Calculated properties

With MACE-MPA-0 (machine-learned potential), we obtain for Ba$_{2}$ScBiO$_{6}$ [P4/mmm] (remark: without LO-TO splitting) an ω$_{max}$(Γ) of 567 cm-1.

Calculations on Ga$_{5}$BN$_{4}$P$_{2}$ [P3m1] with PET-OMAD-S (machine-learned potential) (remark: without LO-TO splitting) yield an ω$_{max}$(Γ) of 883 cm-1.

With PET-OMat-S (machine-learned potential), we obtain for Li$_{4}$AgCl$_{5}$ [Immm] (remark: without LO-TO splitting) an ω$_{max}$(Γ) of 336 cm-1.

Calculations on YSeH [P$\bar{6}$m2] with PET-OMAD-S+D3(BJ) (machine-learned potential) (remark: without LO-TO splitting) yield an ω$_{max}$(Γ) of 1149 cm-1.

Calculations on lanthanum scandate [I4/mcm] with DFT (PBE) (remark: without LO-TO splitting) yield an ω$_{max}$(Γ) of 718 cm-1.

With MACE-MPA-0 (machine-learned potential), we obtain for Ba$_{2}$SbTaO$_{6}$ [P4/mmm] (remark: without LO-TO splitting) an ω$_{max}$(Γ) of 654 cm-1.

As measured, unstrained CuGaSe2 (I-42d) has a highest zone-centre phonon of 257 cm⁻¹ (polarised infrared reflectivity). Calculations on chalcopyrite CuGaSe2 [I-42d] (+0.8% biaxial strain in the (001) plane) with DFT (LDA) (remark: without LO-TO splitting) yield an ω$_{max}$(Γ) of 249 cm-1.

With DFT (PBE), we obtain for osmium [P6$_{3}$/mmc] (+3% biaxial (11$\bar{2}$0) strain at constant perpendicular cell length) (remark: without LO-TO splitting) an ω$_{max}$(Γ) of 166 cm-1.

Calculations on BaZn2Si2 [Imm2] with PET-MAD-S 1.6 (machine-learned potential) (remark: without LO-TO splitting) yield an ω$_{max}$(Γ) of 284 cm-1.

Calculations on MgZnO$_{2}$ [P$\bar{4}$m2] with PET-MAD-S 1.6+D3(BJ) (machine-learned potential) (remark: without LO-TO splitting) yield an ω$_{max}$(Γ) of 556 cm-1.

Calculations on SnF4 [I4/mmm] with PBE+D3(BJ) (remark: without LO-TO splitting) yield an ω$_{max}$(Γ) of 645 cm-1.

With SevenNet-0 (machine-learned potential), we obtain for Sn$_{2}$HfSiO$_{8}$ [Cmm2] (remark: without LO-TO splitting) an ω$_{max}$(Γ) of 790 cm-1.

With PET-OMAD-S (machine-learned potential), we obtain for Au$_{3}$Bi$_{2}$ [P$\bar{3}$m1] (remark: doubtful: it relaxed to a cell whose proportions differ from the given one's by over 8%; without LO-TO splitting) an ω$_{max}$(Γ) of 124 cm-1.

With PET-MAD-S 1.6 (machine-learned potential), we obtain for W2MoSi6 [C2/m] (remark: without LO-TO splitting) an ω$_{max}$(Γ) of 441 cm-1.

Calculations on Al$_{3}$As$_{2}$Sb [I$\bar{4}$m2] (+2% (001) biaxial strain) with DFT (r2SCAN) (remark: without LO-TO splitting) yield an ω$_{max}$(Γ) of 362 cm-1.

Calculations on TiMo [Cmmm] ([100], [010] shear strain component = +2.25%) with EAM (force field) (remark: doubtful: it relaxed to a cell whose proportions differ from the given one's by over 8%; without LO-TO splitting) yield an ω$_{max}$(Γ) of 294 cm-1.